How well do first-principles methods describe K2UF6 (P-62m)?

Lattice constant c
- calculated, PBEsol: 3.683 Å
- experiment: 3.76 Å (β1, hexagonal, X-ray diffraction)
- experiment: 3.78 Å (β1)
- experiment: 3.749 Å (diffraction)